Simulation summary

With DFT-r2SCAN, we obtain for LaHg (Cmcm) a mass per unit volume of 9.24 g cm⁻³, a decomposition energy ΔE$_d$ (compound minus competing phases) of 24 meV atom⁻¹, a cohesive energy of the solid of 2.75 eV per atom and a density of states at the Fermi energy of 0.83 per eV per atom.
With DFT-r2SCAN, we obtain for cubic MnCoIrGe (F$\bar{4}$3m) a maximum on-site magnetic moment of 3.48 Bohr magnetons, a net magnetization of 1.12 T, a spin polarization ratio at the Fermi energy (absolute value) of 83 % and an energy of the lowest non-ferromagnetic order relative to the ferromagnetic state of 180 meV per magnetic atom.
Calculations on monoclinic Zn$_4$Ni$_3$Co$_2$Se$_9$ (C2) with DFT-r2SCAN yield a maximum on-site magnetic moment of 2.22 Bohr magnetons and a net magnetization of 0.00 T.
Calculations on monoclinic SrCrP$_2$O$_7$ (P2$_1$/c) with r2SCAN+U yield a theoretical band gap of 2.5 eV.
Calculations on hexagonal GdGa$_3$ (P6$_3$/mmc) with DFT-r2SCAN yield a magnetic moment per atom of 0.0 μB per atom.
With PBE with spin-orbit coupling, by independent particles and with the shift to HSE06's gap, where absorption reaches 1 per μm, we obtain for chalcopyrite AgAlTe$_2$ (gap: HSE06, wavelength: 589, thickness: 500) an E(α = 1 μm⁻¹) with SOC of 2.05 eV.
Calculations on tetragonal Mg$_3$Zn$_7$Te$_{10}$ (P$\bar{4}$m2) with DFT-PBEsol yield a magnetic moment per atom of 0.0 μB per atom.
Calculations on monoclinic NaPbIF$_2$ (P2$_1$/m) with HSE06+D3 yield a theoretical E$_g$^dir of 4.51 eV, a mass per unit volume of 5.72 g cm⁻³ and a decomposition energy ΔE$_d$ (compound minus competing phases) of 52 meV atom⁻¹.
Calculations on rhombohedral Tl$_4$CaO$_3$ (R3m) with r2SCAN+rVV10 yield a formation energy of -1.3 eV per atom.
With r2SCAN+U, we obtain for monoclinic Pb$_2$CoTeO$_6$ (P2$_1$/c) a magnetic moment per atom of 0.0 μB per atom.
With DFT-PBE, we obtain for Ag2Se (P212121) a magnetic moment per atom of 0.0 μB per atom.
With DFT-PBE, we obtain for wurtzite CdTe (P6$_3$mc) a mass per unit volume of 5.50 g cm⁻³, a decomposition energy ΔE$_d$ (compound minus competing phases) of 3 meV atom⁻¹ and a cohesive energy of the solid of 2.04 eV per atom. In experiments on CdTe (P63mc), the density is 5.9 g/cm³ (wurtzite, 300 K). In experiments on CdTe (F-43m), the cohesive energy is 99 kcal/mol.
Calculations on SrZrN2 (R-3m) with r2SCAN+rVV10 yield a magnetic moment per atom of 0.0 μB per atom.
Calculations on As (P2/m) with DFT-r2SCAN yield a lowest Drude plasma frequency in any crystal direction of 0.43 eV, an intraband plasma frequency maximised over crystal directions of 0.76 eV, a root mean square Fermi velocity of 2.77 10⁵ m/s, a ρλ product of 381.2 10⁻¹⁶ Ω m², a best-axis ρλ product of 288.1 10⁻¹⁶ Ω m² and a ρ$_{0λ}$ along the worst transport axis of 603.4 10⁻¹⁶ Ω m².
Calculations on the yttrium copper tungsten oxide YCuW2O8 (P-1) with DFT-HSE06 yield a theoretical band gap of 2.6 eV.
Calculations on orthorhombic CsH$_4$F$_5$ (Fdd2) with DFT-HSE06 yield a theoretical E$_g$^dir of 9.72 eV.
Calculations on monoclinic Rb$_2$CuRhBr$_6$ (C2/m) with r2SCAN+rVV10 yield a mass per unit volume of 5.05 g cm⁻³ and a cohesive energy of the solid of 3.13 eV per atom.
Calculations on tetragonal InSnPN$_4$ (I$\bar{4}$) with DFT-r2SCAN yield a formation energy of -0.2 eV per atom.
Calculations on rhombohedral BaHfSb$_2$ (R$\bar{3}$m) with DFT-HSE06 yield a theoretical band gap of 0.0 eV.
Calculations on PtTcCl6 (P-1) with r2SCAN+rVV10 yield a magnetic moment per atom of 0.0 μB per atom.
With DFT-PBE, we obtain for tetragonal Na$_4$SnS$_4$ (P$\bar{4}$2$_1$c) a V/N of 25 A^3/atom.
Calculations on trigonal AgSbO$_3$ (P$\bar{3}$1c) with r2SCAN+rVV10 yield a V/N of 14 A^3/atom. In experiments on AgSbO3 (Fd-3m), the volume is 13.44 Å³/atom (298 K, diffraction).
With DFT-r2SCAN, we obtain for tetragonal YVO$_4$ (I4$_1$/amd) a mass per unit volume of 4.24 g cm⁻³, a decomposition energy ΔE$_d$ (compound minus competing phases) of -205 meV atom⁻¹ and a cohesive energy of the solid of 6.65 eV per atom. In experiments on it, the density is 4.23 g/cm³ (zircon, single crystal).
With r2SCAN+rVV10, we obtain for PdCl2 (C2/m) a V/N of 23 A^3/atom. In the lab, PdCl2 (Pnnm) shows a volume of 23.33 Å³/atom (diffraction).